First-principles data

Task: estimate the LDA (VWN)+SOC result for a nanosheet of 1T-HfS2 (space group #164) (2 layers).
Answer: calculated smallest direct gap 1.726 eV

Task: estimate the DFT (PBEsol) result for a Th2S3-type Ti2O3(100) slab (3.9 Å film).
Answer: calculated smallest direct gap 0.489 eV

Q: What does HSE06@PBE give for monoclinic AlGaO3 (space group C2/m)?
A: The calculated smallest direct gap is 5.364 eV.
When AlGaO3 (alloy, R-3c) is measured, the band gap is 6.45 eV (film, XPS energy-loss onset).

Q: What does HSE06@PBE give for a MgCd2S3(100) slab (space group #31) (4.1 Å film)?
A: The calculated smallest direct gap is 3.500 eV.

Q: What does rev-vdW-DF2 give for a nanosheet of Ge2SSe (space group #11) (1 layer)?
A: The calculated smallest direct gap is 1.391 eV.
As measured, bulk Ge2SSe (alloy, Pnma) has a smallest direct gap of 1.38 eV (polarised absorption and photoreflectance).

Task: estimate the DFT (PBE) result for an InGa4AlN6(010) slab (space group #8) (4.9 Å film).
Answer: calculated smallest direct gap 1.180 eV

Task: estimate the HSE06@PBE result for the (11-20) surface of Al2PAs (space group P3m1) (4.0 Å film).
Answer: calculated smallest direct gap 3.025 eV

Q: What does PBE+D3(BJ) give for a ZnSnO3(100) slab (space group #12) (19.0 Å film)?
A: The calculated smallest direct gap is 0.637 eV.
In the lab, bulk ZnSnO3 (R-3) shows a band gap of 3.7 eV (powder, optical absorption).

Q: What does HSE06@PBE give for 4H-ZnS (space group P63mc)?
A: The calculated smallest direct gap is 3.184 eV.
When it is measured, the band gap is 3.85 eV (4H).

Q: What does WC give for Sc2O3 (space group #164)?
A: The calculated smallest direct gap is 3.889 eV.
As measured, Sc2O3 (cubic, Ia-3) has a band gap of 6.0 eV.

Q: What does vdW-DF-C09 give for a SrZnO2(001) slab (space group #62) (11.3 Å film)?
A: The calculated smallest direct gap is 1.974 eV.
In experiments on SrZnO2 (Pnma), the band gap is 3.95 eV (nanostructure, optical absorption edge).

Task: estimate the HSE06 hybrid DFT result for a film with its surfaces parallel to the (110) planes of InAs (about 11 Å thick).
Answer: calculated smallest direct gap 1.312 eV

Task: estimate the HSE06@PBE result for a Li3Sb(11-20) slab (space group #194) (11.4 Å film).
Answer: calculated smallest direct gap 1.174 eV
Experiment gives Li3Sb (Fm-3m) a smallest direct gap of 3.1 eV (film, optical).

Task: estimate the HSE06@PBE result for a CdSnO3(100) slab (space group #12) (11.6 Å film).
Answer: calculated smallest direct gap 2.164 eV
Experimentally, bulk CdSnO3 (Pnma) has an optical gap of 3.0 eV (at an unstated temperature).

Task: estimate the HSE06@PBE result for a CaMgC4(010) slab (space group #8) (7.4 Å film).
Answer: calculated smallest direct gap 4.201 eV

Task: estimate the DFT (PBE) result for a sheet of CdHfCl6 (space group R3) (1 layer).
Answer: calculated smallest direct gap 3.771 eV

Task: estimate the HSE06 hybrid DFT result for a PbSnSTe(11-20) slab (space group #160) (8.6 Å film).
Answer: calculated smallest direct gap 1.420 eV

Q: What does HSE06 hybrid DFT give for ScInN2 (space group #123)?
A: The calculated smallest direct gap is 2.081 eV.

Q: What does RPBE give for a Si3Ge2Sn(11-20) slab (space group #156) (6.1 Å film, hydrogen-capped)?
A: The calculated smallest direct gap is 1.605 eV.

Q: What does DFT (PBEsol) give for a Pb3S2Se(110) slab (space group #139) (9.1 Å film)?
A: The calculated smallest direct gap is 0.830 eV.

Q: What does PBEsol+D3(BJ) give for the (11-20) surface of Al2AsSb (space group R3m) (6.3 Å film) (remark: doubtful: the gap is so narrow that the bands may be crossed or inverted)?
A: The calculated smallest direct gap is 0.137 eV.

Task: estimate the DFT-LDA result for a SrCdF4(11-20) slab (space group #166) (4.0 Å film).
Answer: calculated smallest direct gap 4.654 eV

Q: What does HSE06@PBE give for an o-HfO2(100) slab (space group #29) (7.8 Å film)?
A: The calculated smallest direct gap is 5.927 eV.
Measurements on bulk HfO2 (monoclinic, P21/c) find a smallest direct gap of 5.61 eV (powder, 300 K, diffuse reflectance).

Q: What does PBE0@PBE give for LiSrSb (space group #62)?
A: The calculated smallest direct gap is 1.740 eV.

Q: What does HSE06@PBE give for Al5PAs4 (space group #8)?
A: The calculated smallest direct gap is 2.620 eV.

Q: What does r2SCAN+D3(BJ) give for a nanosheet of NbS2Br2 (space group #2) (1 layer)?
A: The calculated smallest direct gap is 1.925 eV.

Q: What does HSE06+D3(BJ) give for zircon-type ThGeO4?
A: The calculated smallest direct gap is 5.996 eV.

Task: estimate the HSE06 hybrid DFT result for a TiO2(010) slab (space group #62) (5.5 Å film).
Answer: calculated smallest direct gap 5.228 eV
When bulk TiO2 (anatase, I41/amd) is measured, the smallest direct gap is 3.98 eV (experiment quoted from earlier work).

Task: estimate the HSE06 hybrid DFT result for a Sb4SeTe5(010) slab (space group #12) (8.5 Å film).
Answer: calculated smallest direct gap 1.201 eV

Task: estimate the DFT (PBEsol) result for a wurtzite AlN(11-20) slab (space group #186) (4.7 Å film).
Answer: calculated smallest direct gap 2.042 eV
Experimentally, bulk AlN (hexagonal, P63mc) has a band gap of 6.28 eV (0 K).

Q: What does HSE06@PBE give for Sn4Se3S5 (space group Cm)?
A: The calculated smallest direct gap is 1.706 eV.
Experimentally, SnS1.25Se0.75 (alloy, P-3m1) has an optical gap of 1.71 eV (300 K, piezoreflectance).

Q: What does HSE06@PBE give for MgHgZn2S4 (space group #156)?
A: The calculated smallest direct gap is 2.019 eV.